Computed values

InGaNAs (space group P3m1), (11-20) surface, 3.7 Å film by RPBE+D3 → electron affinity 3.4 eV
SnZrO4, atomically thin sheet by r2SCAN → ionization energy 8.4 eV
Cd2HgS2Se (space group P3m1), neutral F interstitial, 24-atom cell by PBE (remark: doubtful) → net spin moment of the cell 0.373 μB, largest spin moment on one atom 0.019 μB
(11-20)-oriented GaAlAsSb surface (space group P3m1), 10.6 Å film by PBE+D3(BJ) (remark: doubtful: it includes the strain energy of another functional's geometry) → surface energy 0.7 J/m2
(100)-oriented HfZrO4 surface (space group Cmmm), 10.3 Å film by MACE-MPA-0+D3(BJ) (machine-learned potential) → surface energy 1.3 J/m2
Pb2HfTiO6 (space group P4/mmm) by SevenNet-l3i5 (machine-learned potential) → volume 13 Å³/atom
monoclinic Li2MnO3 by r2SCANh → calculated widest gap near the Fermi level 3.839 eV, calculated gap between filled and empty levels 3.839 eV, largest spin moment on one atom 2.552 μB; vs expt.: optical gap 2.03 eV (roughly, at an unstated temperature, from the optical absorption edge), ordered moment 2.345 μB (for Mn, 6 K, neutron powder diffraction)
(11-20)-oriented CuPt-ordered In2PAs surface (space group R3m), 6.3 Å film by PBEsol → surface energy 0.6 J/m2
La4BiSb (space group I4mm), neutral bismuth vacancy defect, 30-atom cell, from the pure elements by PBEsol (remark: doubtful: it includes the strain energy of another functional's geometry) → formation energy 4.0 eV
PtPdTe4 (space group P2/m), neutral tellurium vacancy defect (next to 2 Pd and 1 Pt), 24-atom cell, from the pure elements by PBEsol → formation energy 1.7 eV
Ge2Si4C (space group Cm), substitutional gallium impurity at the germanium site (next to 2 Ge and 2 Si), 12.5% Ga by GFN1-xTB (tight binding) → density of states within about 0.4 eV of the Fermi level 0.143 states/eV per atom
(001)-oriented rock-salt CaTe surface, 15.7 Å film by WC (remark: doubtful: it includes the strain energy of another functional's geometry) → surface energy 0.4 J/m2
Mg4CdS5 (space group Cm), neutral Li interstitial, 30-atom cell, from the pure elements by PBE → formation energy 0.6 eV
PbCdTe2 (space group R-3m) by PET-OMAD-S (machine-learned potential) (remark: without LO-TO splitting) → highest zone-center phonon frequency 123 cm-1
AuCuSn2, (10-10) film, about 7 Å thick, with In for the outermost Sn by revPBE → density of states within about 0.2 eV of the Fermi level 0.427 states/eV per atom
(100)-oriented MgCd3HgTe5 surface (space group Imm2), 9.4 Å film by LDA → calculated band gap 1.3 eV
TiHfCN (space group I-4m2), substitutional vanadium impurity at the titanium site, 1 in 8 by PBEsol → density of states within about 0.4 eV of the Fermi level 0.301 states/eV per atom
(100)-oriented TiSiO4 surface (space group Cmmm), 15.6 Å film by PBE (remark: doubtful: it includes the strain energy of another functional's geometry) → surface energy 0.6 J/m2
TlGaSe2 (space group I4/mcm) by PBEsol → volume 25 Å³/atom; vs expt.: volume 26.01 Å³/atom (diffraction)
LaMnSi2 (space group Cmcm), (001) surface, 4.0 Å film by PBEsol → density of states within about 0.2 eV of the Fermi level 0.689 states/eV per atom, spin polarisation near the Fermi level -10.31 %, largest spin moment on one atom 2.918 μB
ZrTi3O8 (space group Cm) by PBE → calculated widest gap near the Fermi level 2.325 eV, calculated gap between filled and empty levels 2.325 eV
B20 RuSi by SevenNet-l3i5 (machine-learned potential) → volume 13 Å³/atom
Bi2InSbTe6, sheet by PBEsol+D3(BJ) (remark: doubtful) → ionization energy 5.2 eV
InN, thin film exposing the (11-20) face, about 7 Å thick, with Al for the outermost In by PBEsol → mean distance to the nearest neighbour 1.897 Å, height between the outermost atoms 4.597 Å, distance from a replaced site to the nearest atom of the rest of the film 1.807 Å